DFT results

crystal, space group, system, method, remark, result, expt.
monoclinic GeS, P21/m, -, r²SCAN+rVV10, -, polycrystalline shear modulus in the Voigt-Reuss-Hill approximation 23.80 GPa; VRH-averaged elastic modulus E 55.68 GPa, -
orthorhombic Ag2GeSTe2, Cmc21, "uniaxial strain ∥ [100]: +1.6%, transverse dimensions constant", r2SCAN, -, onset energy of strong light absorption (abs. coeff. 10/μm) 0.993 eV; reflectivity R(λ = 589 nm) 29.73 %; index of refraction at 589 nm 2.883; extinction coefficient at 589 nm 1.155; index of refraction at 193 nm 1.755; extinction coefficient at 193 nm 1.926, -
cubic Mn3Ge, Pm-3m, +1.5% uniaxial deformation along [001], PBEsol, -, μ_orb of the most magnetic element 0.012 Bohr magnetons; energy relative to the unstrained structure 0.529 meV per atom; tension-positive uniaxial stress 1.194 GPa, -
cubic HfMnRhFe, F-43m, -, SevenNet-l3i5 (machine-learned potential), -, average volume per atom 15 Å³ per atom, -
triclinic C16H10ZnN4O2, P-1, at 1 GPa, DD-RSH-CAM, -, computed minimum direct band gap 4.532 eV, -
cubic ZrMnCoSn, F-43m, -, HISS, -, computed minimum direct band gap 2.012 eV; polycrystalline shear modulus in the Voigt-Reuss-Hill approximation 132.2 GPa; VRH-averaged elastic modulus E 321.2 GPa; elastic stiffness constant C11 355.4 GPa; elastic stiffness constant C12 104.0 GPa; elastic stiffness constant C44 136.7 GPa, -
CuRu4Ni3, P2/m, -, HSE06, -, computed band gap 0.0 eV, -
hexagonal Cd3Y3AgCuZn, P-6, -, PET-OMat-S (machine-learned potential), -, B_0 68 GPa, -
rhombohedral MnGeN2, R-3m, -, PBEsol, not the ground state, magnetic moment 0.0 Bohr magnetons per atom, -
Cr2Rh5Pt, I4/mmm, -, PBEsol, -, magnetic moment 0.4 Bohr magnetons per atom, -
monoclinic ZnInGeAs3, Cm, -, HSE06, doubtful: it includes the strain energy of another functional's geometry, formation energy -0.3 eV/atom, -
rhombohedral Ti3Si4C7, R3m, +0.8% isotropic strain within the (0001) plane, PBEsol, -, computed band gap 0.9 eV, -
monoclinic TiAlMo12, P2/m, at 6 GPa, EAM (force field), -, average volume per atom 15 Å³ per atom, -
rhombohedral CsZn4P3, R-3m, -, r2SCAN, -, average volume per atom 21 Å³ per atom, "CsZn4P3 (P4/mmm): volume = 21.56 Å³/atom (200 K, diffraction)"
tetragonal CdB2O4, I4/m, in the MgB2O4 lattice, r2SCAN, -, computed band gap 3.5 eV, -
monoclinic BaAgBr6, C2/m, -, PET-MAD-S 1.6 (machine-learned potential), -, lowest zone-center optical phonon frequency (negative if imaginary) -60.40 cm-1, -
ZrSe3, Cmcm, -, r²SCAN+D3(BJ), -, lattice parameter a 5.426 Å; lattice parameter b 19.09 Å; cell length c 3.759 Å; ρ 5.597 g/cm^3; average nearest-neighbor distance 2.540 Å; minimum first-shell coordination distance d_min of Zr 2.732 Å, -
rhombohedral Eu3SnZnTe5, R3m, -1.5% isotropic strain within the (0001) plane, MACE-MPA-0 (machine-learned potential), -, average volume per atom 32 Å³ per atom, -
orthorhombic ordered Sn0.125Ge0.75Si0.125, Amm2, -, PBEsol, -, average volume per atom 24 Å³ per atom, -
tetragonal ordered LuW0.5Mo0.5, P4mm, in the Sc2WMo lattice, r2SCAN, -, average nearest-neighbor distance 2.793 Å; average Lu-site bond length (13 nearest neighbors) 3.192 Å, -
hexagonal CrS, P63/mmc, in the CrSe lattice, PBEsol+SOC, -, computed band gap 0.0 eV, -
monoclinic C10H24As2O4, C2/m, -, HSE06+D3(BJ), doubtful: it includes the strain energy of another functional's geometry, formation energy -0.3 eV/atom, -
cubic GaN, -, +0.8% uniaxial deformation along [110], LDA, -, CBM effective mass 0.16 m0, "unstrained GaN (zincblende, F-43m): electron mass = 0.15 m_e"
2H-Si0.5Ge0.5, -, -, HSE06, -, computed minimum direct band gap 1.129 eV, -
TiAl3-type TaPd3, -, +1% isotropic strain within the (110) plane, MS-PBEl, -, N(E) within ~0.2 eV of E_F 0.343 states/eV per atom; average electron speed at the Fermi level 5.411 10⁵ m/s, -
monoclinic BaNb3O8, P21/m, -, PBEsol, -, ρ 4.992 g/cm^3; average nearest-neighbor distance 1.904 Å; lattice parameter a 8.104 Å; lattice parameter b 5.856 Å; cell length c 8.149 Å; lattice angle β of the conventional cell 110.6 degrees, -
orthorhombic Hf2ZrCo, Cmc21, -, r²SCAN+rVV10, -, N(E) within ~0.2 eV of E_F 1.192 states/eV per atom, -
Cu2CdGeS2Te2, Ama2, -, r2SCAN, -, average volume per atom 24 Å³ per atom, -
IrSi, P21/c, -, optB88-vdW, -, computed band gap 0.0 eV, -
tetragonal Sr2ScNbO6, P4/mbm, -, vdW-DF2, doubtful, CBM effective mass 0.49 m0, -
monoclinic C10H10Cl4N2Pt, C2/m, -, HSE06+D3(BJ), -, computed minimum direct band gap 2.024 eV, -
orthorhombic Cs4Au2PBi, Amm2, -, PET-OMat-S+D3(BJ) (machine-learned potential), -, B_0 18 GPa, -